First-principles data

crystal; space group; case; method; remark; result; expt.
F2O6P2Si; #147; -; GLLB-SC; -; computed Eg (direct) 10.84 eV; -
bismuth trifluoride (BiF3); #63; -; GW (G0W0@r2SCAN); -; "computed Eg (direct) 7.197 eV; optical transition energy (median) 10.51 eV"; -
Cd2HgSSe2; Cmc21; -; SCAN0; -; computed Eg (direct) 1.986 eV; -
C5H5NO3S; P21/c; at 6 GPa; HSE03; -; "computed Eg (direct) 3.900 eV; directionally averaged hole effective mass (harmonic mean) 2.526 m_e"; -
Al2GeMgO6; #164; -0.8% isotropic strain within the (0001) plane; GW (G0W0@HSE06); -; computed Eg (direct) 3.541 eV; -
stannite Cu2CdGeSe4; I-42m; +1% biaxial strain in the (001) plane; r²SCAN; doubtful: the gap is so narrow that the bands may be crossed or inverted; computed Eg (direct) 0.093 eV; unstrained Cu2CdGeSe4 (I-42m): band gap 1.29 eV (300 K)
sulphur dioxide (SO2); #4; at 0.5 GPa; CAM-B3LYP; -; computed Eg (direct) 8.182 eV; -
ClF6Na; #166; -; DD-RSH-CAM; -; computed Eg (direct) 7.186 eV; -